Computed values

## Zr2Ti3NbN6 (space group Pmm2), neutral Ti-on-Zr antisite (site 2 of 2), 48-atom cell
r2SCAN results
mean outward shift of the defect site's first shell of neighbours: -0.055 Å
largest shift of a host atom: 0.113 Å

## Ge₄Nb₅Ta (space group P4/m)
LAK results
remark: doubtful: the average over energy may be far from the value at the Fermi level itself, and can even change the other way
density of states within about 0.4 eV of the Fermi level: 0.498 states/eV per atom

## ScRh2CoB (space group P4/mmm), neutral Sc-on-Co antisite, 30-atom cell
PBEsol results
mean outward shift of the defect site's first shell of neighbours: 0.293 Å
largest shift of a host atom: 0.293 Å

## Au₂CsP(010) (space group Cmcm), 7.2 Å film
HSE06 results
calculated band gap: 1.69 eV

## Hf₂Ir₃Mg(101) (space group P4/mmm), 15.0 Å film
r²SCAN+SOC results
density of states within about 0.2 eV of the Fermi level: 0.403 states/eV per atom

## fergusonite LuNbO₄(110), 9.3 Å film
r2SCAN results
electron affinity: 1.92 eV

## MgSe₂(100) (space group C2/m), 9.2 Å film
HISS+SOC results
calculated band gap: 0.87 eV

## CuGaN₂Ti₄ (space group P6̄m2), Au-on-Cu substitution (Au_Cu), 1 in 4
r2SCAN results
lattice constant a: 2.987 Å
lattice constant c: 13.22 Å
mean distance from the doped site to its 12 nearest neighbours: 2.875 Å
change in volume per atom: 0.991 %

## InN₈Sc₅Y₂ (space group R3m), neutral vacant Sc site (Va_Sc) (site 2 of 5), 48-atom cell, from the pure elements
PBEsol results
formation energy: 9.74 eV

## Hf2MoGe2 (space group P4/mbm)
PET-OMat-S (machine-learned potential) results
shear modulus (Hill average): 95.54 GPa
Young's modulus (Hill average): 238.2 GPa
elastic constant C11: 279.7 GPa
elastic constant C12: 127.0 GPa
elastic constant C13: 92.57 GPa
elastic constant C33: 236.9 GPa

## Ba₂F₂FeO₂ (space group I4/mmm)
r2SCAN results
density of states within about 0.4 eV of the Fermi level: 0.220 states/eV per atom
spin polarisation near the Fermi level: -74.20 %
largest spin moment on one atom: 3.413 μB

## AlTi₈ (space group I4/mmm)
PBEsol results
volume: 16.5 Å³ per atom

## GaP(001) (space group P4₂/mnm), 7.7 Å film
PBEsol results
ionization energy: 5.53 eV
observed: GaP (F-43m): ionisation energy = 5.83 eV (photothreshold)

## Mg₂O₆TiZr (space group R3)
PBEsol+U results
electron effective mass: 1.99 electron masses

## Rh₇Ti (space group Fm3̄m)
WC results
density of states within about 0.4 eV of the Fermi level: 1.014 states/eV per atom

## Co₂FeSi (space group Fm3̄m)
HSE06 results
density of states within about 0.4 eV of the Fermi level: 0.114 states/eV per atom
largest spin moment on one atom: 3.314 μB
observed: ordered moment = 2.6 μB (L2_1 full Heusler, for Fe, 300 K, XMCD at L2)